{"formula": "ordered CuAl0.5Ga1.5O4", "sg": "R-3m, #166", "xc": "PBEsol", "magnetic moment per atom [μB/atom]": 0.14}
{"formula": "Pd5Mn", "sg": "Cmmm, #65", "xc": "LDA", "magnetic moment per atom [μB/atom]": 0.76}
{"formula": "CrPt2Pd", "sg": "P4/mmm", "xc": "r2SCAN+rVV10", "magnetic moment per atom [μB/atom]": 0.73}
{"formula": "B2 CoSi", "xc": "MS-B86bl", "magnetic moment per atom [μB/atom]": 0.46}
{"formula": "ZrMnF6", "sg": "Fm-3m, #225", "case": "cell parameters taken from MnTiF6", "xc": "MGGAC", "magnetic moment per atom [μB/atom]": 0.63}
{"formula": "Mn2Ba3O8", "sg": "R-3m, #166", "xc": "HSE06", "magnetic moment per atom [μB/atom]": 0.31}
{"formula": "YGdMg10", "sg": "C2/m, #12", "xc": "HSE03", "magnetic moment per atom [μB/atom]": 0.62}
{"formula": "CsLiMnTe2", "sg": "I-4m2", "case": "+1.6% biaxial strain in the (001) plane", "xc": "LAK", "remark": "not the ground state", "magnetic moment per atom [μB/atom]": 1.00}
{"formula": "Fe3IrN", "sg": "Pm-3m", "xc": "r2SCAN+rVV10", "magnetic moment per atom [μB/atom]": 1.88}
{"formula": "NiRh2Sb", "sg": "I4/mmm, #139", "xc": "r2SCAN", "magnetic moment per atom [μB/atom]": 0.27}
{"formula": "MnLaSi", "sg": "P4/nmm, #129", "xc": "vdW-DF-cx", "magnetic moment per atom [μB/atom]": 0.63, "measured": "saturation moment per atom 0.08 μB (PbFCl type)"}
{"formula": "CdI2-type VTe2", "case": "biaxial ε_∥ = -4.5%, (0001) plane", "xc": "MS0", "magnetic moment per atom [μB/atom]": 0.48}
{"formula": "NiPd2Ta", "sg": "P4/mmm, #123", "xc": "LDA", "magnetic moment per atom [μB/atom]": 0.00}
{"formula": "ZnCoRuHf", "sg": "F-43m, #216", "case": "cell parameters taken from HfRuCoAl", "xc": "HSEsol", "magnetic moment per atom [μB/atom]": 0.19}
{"formula": "Co2RuSi2", "sg": "I4/mmm", "case": "+2% biaxial strain in the (001) plane", "xc": "optB88-vdW", "magnetic moment per atom [μB/atom]": 0.13}
{"formula": "NiPt2Co", "sg": "P2/m, #10", "case": "biaxial ε_∥ = +1.2%, (001) plane", "xc": "HSE12", "magnetic moment per atom [μB/atom]": 0.89}
{"formula": "L21 Co2FeGe", "case": "under uniaxial strain of -0.8% in the [111] direction", "xc": "HSE06", "magnetic moment per atom [μB/atom]": 1.50, "measured": "unstrained Co2FeGe (Heusler, Fm-3m): saturation moment per atom 1.48 μB"}
{"formula": "Mn2La2O3S2", "sg": "I4/mmm, #139", "xc": "r2SCAN", "remark": "not the ground state", "magnetic moment per atom [μB/atom]": 1.11}
{"formula": "ordered Co5Si0.5Ge0.5", "sg": "C2/m, #12", "xc": "r2SCAN+rVV10", "magnetic moment per atom [μB/atom]": 1.38}
{"formula": "Cr2TaSiC4", "sg": "P3m1, #156", "case": "at 4.5 GPa", "xc": "HSE06", "magnetic moment per atom [μB/atom]": 0.49}
{"formula": "Bi3Rh4Nb4Sb", "sg": "P-43m, #215", "xc": "r2SCAN+rVV10", "magnetic moment per atom [μB/atom]": 0.33}
{"formula": "La4CoIr3Ge4", "sg": "I-42m", "xc": "BEEF-vdW", "magnetic moment per atom [μB/atom]": 0.07}
{"formula": "Al2ZnNiEu", "sg": "Fmm2, #42", "xc": "PBEsol", "magnetic moment per atom [μB/atom]": 1.37}
{"formula": "SnEuSeTe", "sg": "R-3m, #166", "xc": "rVV10+U", "magnetic moment per atom [μB/atom]": 1.75}
{"formula": "L12 MnNi3", "sg": "Pm-3m", "case": "+2% uniaxial strain along [110], other dimensions held", "xc": "TPSS", "magnetic moment per atom [μB/atom]": 1.29, "measured": "unstrained MnNi3 (Cu3Au type, Pm-3m): saturation moment per atom 1.1 μB (0 K, ordered)"}
{"formula": "NbWVO9", "sg": "P3m1", "xc": "r2SCAN", "magnetic moment per atom [μB/atom]": 0.17}
{"formula": "NiWF6", "sg": "R-3", "xc": "r2SCAN+rVV10", "magnetic moment per atom [μB/atom]": 0.00}
{"formula": "NiCr4AgTe8", "sg": "F-43m, #216", "xc": "OFR2", "magnetic moment per atom [μB/atom]": 0.76}
{"formula": "quaternary Heusler SnNiCoMn", "sg": "F-43m, #216", "case": "biaxial ε_∥ = +0.5%, (001) plane", "xc": "AM05", "magnetic moment per atom [μB/atom]": 1.18, "measured": "unstrained SnNiCoMn (F-43m): saturation moment per atom 1.2 μB (5 K, magnetisation isotherm to 50 kOe)"}
{"formula": "MgCoRuTa", "sg": "F-43m, #216", "case": "cell parameters taken from TaRuCoZn", "xc": "HISS", "magnetic moment per atom [μB/atom]": 0.01}
{"formula": "FeGaLa6O2", "sg": "Fm-3m, #225", "xc": "LDA+U", "remark": "not the ground state", "magnetic moment per atom [μB/atom]": 0.37}
{"formula": "SnCuF6", "sg": "P-1, #2", "case": "under uniaxial strain of -4.5% in the [010] direction", "xc": "MN15", "magnetic moment per atom [μB/atom]": 0.12}